When Ta₅Nb in P3̄m1, #164 is calculated with r²SCAN, the length of lattice vector a is 4.683 Å, the unit-cell parameter c is 5.714 Å, the density is 15.26 g/cm3, the average nearest-neighbor distance is 2.847 Å, the shortest Nb–neighbor distance in the first coordination shell is 2.857 Å and the distance from niobium to the furthest atom in its first coordination sphere is 2.857 Å.
We ran HSE06 on La2Fe17 in R-3m (remark: doubtful: it includes the strain energy of another functional's geometry) and found that its heat of formation is 0.2 eV per atom.
We ran vdW-DF-C09 on HfPd₄Zn in F4̄3m, #216 and found that its cell volume per atom is 16 Å³ per atom.
When Ba₃SnO₅ in P4̄3m, #215 is calculated with MACE-MPA-0 (machine-learned potential), the heat of formation is -2.4 eV per atom.
In experiments on CdGeAs2 (I-42d), the bulk modulus is 69.9 GPa (from the measured elastic constants of Hailing et al. 1982). We ran PBEsol on chalcopyrite CdGeAs₂ and found that its K_0 is 62 GPa.
When Sr₂In in P6̄2m, #189 is calculated with HSE06, the frequency of the lowest Γ-point optical mode (negative values denote imaginary frequencies) is 39.10 1/cm.
We ran r²SCAN on CsCrP₂S₇ in C2, #5 and found that its heat of formation is -0.8 eV per atom.
We ran r²SCAN on Y4Pt4GaSn in P4/mnc and found that its density is 10.20 g/cm3, its average nearest-neighbor distance is 2.859 Å, its length of lattice vector a is 7.677 Å and its unit-cell parameter c is 7.318 Å.
We ran PET-MAD-S 1.6 (machine-learned potential) on Pt₂ZnSi₂ in P3̄m1, #164 (at 8 GPa) and found that its second-order elastic constant C11 is 180.0 GPa, its second-order elastic constant C12 is 233.3 GPa, its second-order elastic constant C13 is 141.2 GPa, its second-order elastic constant C33 is 195.0 GPa and its second-order elastic constant C44 is 50.82 GPa.
When Ca₄Zr₃O₁₀ in I4/mmm, #139 (at 4 GPa) is calculated with HSE06, the change in cell volume is -2.458 %.
When Rh₄Co₄Hg₄Al₃Ga in P4̄3m, #215 (at 3 GPa) is calculated with r²SCAN (remark: doubtful: the average over energy may be far from the value at the Fermi level itself, and can even change the other way), the electronic density of states near the Fermi level (within about 0.4 eV) is 0.557 states/eV per atom.
We ran PBEsol on WIrO₄ in Cmmm, #65 (biaxially strained by -0.5% in the (100) plane) and found that its theoretical VBM–CBM gap is 0.0 eV.